DFT results

## LiOH (P4/nmm)
r2SCAN+D3(BJ) results
lowest optical phonon at the zone centre (negative if imaginary): 291.7 cm⁻¹
mean electronic relative permittivity: 2.246
long-wavelength refractive index (mean over directions): 1.499
birefringence (extraordinary less ordinary index): -0.028
experiment: refractive index = 1.46 (tetragonal, at 589 nm, single value for anisotropic crystal)

## zinc-blende GaP (F-43m)
PBEsol results
Poisson's ratio (Hill average): 0.242
Vickers hardness (empirical estimate): 7.956 GPa
longitudinal speed of sound in a polycrystal: 6.104 km/s
transverse speed of sound in a polycrystal: 3.561 km/s
elastic Debye temperature: 432.3 K
experiment: Poisson's ratio = 0.31 (single crystal), Knoop hardness = 964 kgf/mm², or 9.45 GPa (zincblende), longitudinal speed of sound = 6.32 km/s (298 K), transverse speed of sound = 3.75 km/s, Debye temperature = 446 K (300 K)

## intermetallic CoCu (C2/m)
MACE-MPA-0 (machine-learned potential) results
energy of formation: 0.1 eV per atom

## sodium ruthenium oxide (Na4RuO4) (I4/m)
revPBE results
net moment: 0.2 μB per atom

## CuGaBS4 (I-4)
PBE results
volume: 18 Å³ per atom

## indium bromide (In4Br7) (R-3m)
r2SCAN results
volume: 36 Å³ per atom
experiment: volume = 35.09 Å³/atom (diffraction)

## niobium tungsten carbide (NbWC) (P3m1), -1% uniaxial strain along [11-20]
PBEsol results
volume: 13 Å³ per atom

## ordered Ge0.5Si0.5O2 (C2)
PBEsol results
remark: doubtful
hole mass (harmonic mean over directions): 3.443 m_e

## ordered Ta0.6Nb0.4C (C2/m)
SevenNet-0 (machine-learned potential) results
remark: without LO-TO splitting
top optical phonon: 539 cm⁻¹

## monoclinic ZrO2 (P21/c), +1.5% uniaxial strain along [010]
rigid-ion Morse (force field) results
energy relative to the unstrained cell: 2.608 meV/atom
uniaxial stress, positive in tension: 4.873 GPa

## intermetallic NiCu2Zn (P4/mmm), +0.8% biaxial strain in the (001) plane
CHGNet 0.3.0 (machine-learned potential) results
volume: 12 Å³ per atom
experiment: unstrained NiCu2Zn (P4/mmm): volume = 12.01 Å³/atom (diffraction)

## diamond cubic Sn, +0.5% biaxial strain in the (001) plane
PBE+D3(BJ) results
volume: 36 Å³ per atom
experiment: unstrained Sn (Fd-3m): volume = 34.19 Å³/atom (diffraction)

## NiC3Sb4 (I-42m), at 4 GPa
r2SCAN results
density of states within about 0.2 eV of the Fermi level: 0.094 states/eV per atom

## SrCaTiSnO6 (I-4), -1.5% biaxial strain in the (100) plane, other dimensions held
PBE results
calculated smallest direct gap: 3.106 eV

## NaAuCl2 (P4/mmm), on the lattice of NaAgCl2
PBE results
remark: doubtful
density of states within about 0.2 eV of the Fermi level: 0.147 states/eV per atom

## ordered MoS1.5Se0.5, two-dimensional structure, +1% biaxial strain in its plane
revPBE results
remark: doubtful
ionization potential: 5.3 eV